[HSE06] rhombohedral Sr₃Sb₂O₈ (R3̄m), -1% biaxial strain in the (0001) plane: theoretical band gap = 4.47 eV
[HSE06+D3] triclinic C₈H₁₆N₂O₈S₂ (P1̄), -1.5% uniaxial strain along [001]: theoretical band gap = 4.77 eV
[r2SCAN] GaAl2As3 (P3m1), +3.6% biaxial strain in the (0001) plane, other dimensions held: theoretical band gap = 1.00 eV
[r2SCAN50] orthorhombic Be₂STe (Pmc2₁): theoretical band gap = 5.25 eV
[LDA] cubic NiTaF₆ (Fm3̄m), on the lattice of PdTaF6: theoretical band gap = 0.00 eV
[HSE06] rhombohedral Ca₄RuO₆ (R3̄c), -1.6% uniaxial strain along [0001]: theoretical band gap = 1.54 eV
[GW (G0W0@r2SCAN)] orthorhombic RbScGaF₇ (Amm2): theoretical band gap = 9.00 eV
[r2SCANh] trigonal Hg₂ZnSeTe₂ (P3m1), at 2 GPa: theoretical band gap = 0.22 eV
[HSE06] monoclinic Nb₅Ir (C2/m): theoretical band gap = 0.00 eV
[WC] Ba2PtNiS6 (Fm-3m): theoretical band gap = 0.00 eV
[HSE06] monoclinic Sn₃Si₃N₈ (Pm): theoretical band gap = 2.88 eV
[SOGGA] orthorhombic HfMoWN₃ (Imm2): theoretical band gap = 0.00 eV
[MS-PBEl] trigonal Hf₃ZrS₅Te₃ (P3m1): theoretical band gap = 0.00 eV
[r2SCAN] rhombohedral Hg (remark: doubtful: it relaxed to a cell whose proportions differ from the given one's by over 8%): theoretical band gap = 0.00 eV [observed: band gap 0 eV (solid, a metal, no gap)]
[r2SCAN+SOC] hexagonal KBaMo₆S₆ (P6̄): theoretical band gap = 0.00 eV
[HSE06] Hg7Se5Te2 (R3m), +0.75% biaxial strain in the (0001) plane: theoretical band gap = 0.00 eV
[HSE06] trigonal MgZn₅Se₂Te₄ (P3m1), +1.5% uniaxial strain along [1-100]: theoretical band gap = 1.62 eV
[PBEsol] Ga3NAs2 (I-4m2), -0.8% biaxial strain in the (001) plane: theoretical band gap = 0.00 eV
[HSE06] orthorhombic In₂Al₂NAs₃ (Pmm2), on the lattice of In2Al2NP3 (remark: doubtful): theoretical band gap = 0.22 eV
[r2SCAN] tetragonal Pt₁₀AlGaAs₂ (I4/mmm), on the lattice of Ni10AlGaAs2: theoretical band gap = 0.00 eV
[GW (G0W0@r2SCAN)] Pb4SnSe2Te3 (R-3m), +1.5% biaxial strain in the (0001) plane: theoretical band gap = 0.50 eV
[GW (G0W0@r2SCAN)] CaAl2S4 (I422), -0.8% uniaxial strain along [100]: theoretical band gap = 5.39 eV [observed: CaAl2S4 (Fddd): optical gap 4.83 eV (at 13 K, by optical absorption, on a single crystal)]
[HSE06] rhombohedral Ga₃N₂Sb (R32): theoretical band gap = 1.76 eV
[LDA] tetragonal CrIr₂Ni₉ (P4/mmm): theoretical band gap = 0.00 eV
[PBEsol] Ta8Ru3Zn (P4/mmm), at 4 GPa: theoretical band gap = 0.00 eV
[PBEsol] trigonal Ga₈P₄As₃Sb (P3m1): theoretical band gap = 0.00 eV
[HSE06] cinnabar-type HgSe (P3₂21), at 2 GPa: theoretical band gap = 1.21 eV [observed: HgSe (F-43m) at ambient pressure: band gap 0.0 eV (zero-gap material)]
[PBEsol] orthorhombic CrNiSi (Pnma), spins parallel: theoretical band gap = 0.00 eV
[HSE06] monoclinic Co₄Ge (C2/c): theoretical band gap = 0.00 eV
[r2SCAN] FeCN2 (P-6m2): theoretical band gap = 0.00 eV
[HSE06] Y2SeO6 (I-42m): theoretical band gap = 5.52 eV
[rev-vdW-DF2] cubic Ni₂CoSn (F4̄3m): theoretical band gap = 0.00 eV